{"compound": "RuLaSi", "space_group": "P4/nmm, #129", "method": "DFT (PBEsol)", "V/N [Å³/atom]": 20.7, "expt.": "volume = 20.92 Å³/atom (diffraction)"}
{"compound": "Ga₃Tl₃SeS₂Te₃", "space_group": "P1, #1", "method": "MACE-MPA-0+D3(BJ) (machine-learned potential)", "V/N [Å³/atom]": 27.6}
{"compound": "MnCo3Ga4", "space_group": "P4/mmm", "method": "rVV10", "V/N [Å³/atom]": 12.5}
{"compound": "NaAuF2", "space_group": "R-3m", "method": "evGW0@r2SCAN", "calculated E_gap [eV]": 3.69}
{"compound": "RuHfZr₄", "space_group": "P4/mmm, #123", "method": "r2SCAN meta-GGA", "electronic DOS in a window of about ±0.2 eV centered on the Fermi energy [states/eV per atom]": 0.978, "unscreened plasma energy averaged over polarisation directions [eV]": 4.373, "unscreened plasma energy in the basal plane [eV]": 5.042, "ħω_p,c [eV]": 2.554, "direction-averaged ρλ [10⁻¹⁶ Ω m²]": 10.93, "resistivity–mean free path product in the basal plane [10⁻¹⁶ Ω m²]": 8.207}
{"compound": "CuBa₂S₃", "space_group": "Immm, #71", "method": "HSE06 hybrid DFT", "V/N [Å³/atom]": 26.9}
{"compound": "Ta3Cr2", "space_group": "R-3m", "method": "PET-OMat-S (machine-learned potential)", "remark": "without LO-TO splitting", "highest Γ-point phonon frequency [cm⁻¹]": 244}
{"compound": "Cd₂CaK₂Te₄", "space_group": "C2/m, #12", "method": "SOGGA11", "formation energy from the elements [eV atom⁻¹]": -0.99}